When tetragonal BiOCl in P4/nmm is calculated with optB88-vdW (remark: without LO-TO splitting), the highest phonon wavenumber at q = 0 (without LO–TO splitting) is 462 cm-1.
We ran revPBE+D3 on rock-salt CaS in Fm-3m (remark: without LO-TO splitting) and found that its highest phonon wavenumber at q = 0 (without LO–TO splitting) is 241 cm-1. Experimentally, CaS (Fm-3m) has a highest zone-centre phonon of 229 cm⁻¹ (single crystal, infrared reflection).
We ran vdW-DF2 on orthorhombic Cs2O4S (remark: without LO-TO splitting) and found that its highest phonon wavenumber at q = 0 (without LO–TO splitting) is 1014 cm-1.
We ran BLYP on CoSb3 skutterudite (remark: without LO-TO splitting) and found that its highest phonon wavenumber at q = 0 (without LO–TO splitting) is 225 cm-1. Measurements on it find a highest zone-centre phonon of 275 cm⁻¹ (infrared reflectivity).
We ran OFR2 on chalcopyrite CuFeS2 (remark: without LO-TO splitting) and found that its highest phonon wavenumber at q = 0 (without LO–TO splitting) is 370 cm-1.
When cubic GaSb is calculated with r²SCAN (remark: without LO-TO splitting), the highest phonon wavenumber at q = 0 (without LO–TO splitting) is 223 cm-1. In the lab, it shows a highest zone-centre phonon of 225.6 cm⁻¹ (zinc blende, Raman scattering).
We ran HSEsol on As2Fe2Sr in I4/mmm (remark: without LO-TO splitting) and found that its highest phonon wavenumber at q = 0 (without LO–TO splitting) is 259 cm-1. When it is measured, the highest zone-centre phonon is 264 cm⁻¹ (tetragonal ThCr2Si2 type, 300 K, polarized Raman scattering).
We ran HSE06+D3 on Mn3O4 in I41/amd (remark: D3 may have made this false; without LO-TO splitting) and found that its highest phonon wavenumber at q = 0 (without LO–TO splitting) is 687 cm-1. Experiment gives Mn3O4 (I41/amd) a highest zone-centre phonon of 660 cm⁻¹ (tetragonal spinel, single crystal, 300 K, Raman scattering).
When 3C-SiC in F-43m is calculated with PBE (remark: without LO-TO splitting), the highest phonon wavenumber at q = 0 (without LO–TO splitting) is 775 cm-1. When it is measured, the highest zone-centre phonon is 797.5 cm⁻¹ (3C (zinc blende), 292 K, FTIR reflectance).
When O4PTm in I41/amd is calculated with r²SCAN+D3 (remark: without LO-TO splitting), the highest phonon wavenumber at q = 0 (without LO–TO splitting) is 1076 cm-1. When O4PTm (I41/amd) is measured, the highest zone-centre phonon is 1061 cm⁻¹ (295 K, micro-Raman).
When scheelite-type BaWO4 in I41/a is calculated with HSE06+D3 (remark: without LO-TO splitting), the highest phonon wavenumber at q = 0 (without LO–TO splitting) is 967 cm-1. In experiments on it, the highest zone-centre phonon is 924 cm⁻¹ (scheelite, tetragonal, powder, Raman).
When spinel LiO4Ti2 in Fd-3m is calculated with rev-vdW-DF2 (remark: without LO-TO splitting), the highest phonon wavenumber at q = 0 (without LO–TO splitting) is 625 cm-1. In the lab, LiO4Ti2 (Fd-3m) shows a highest zone-centre phonon of 625.4 cm⁻¹ (film, 294 K, polarised Raman scattering).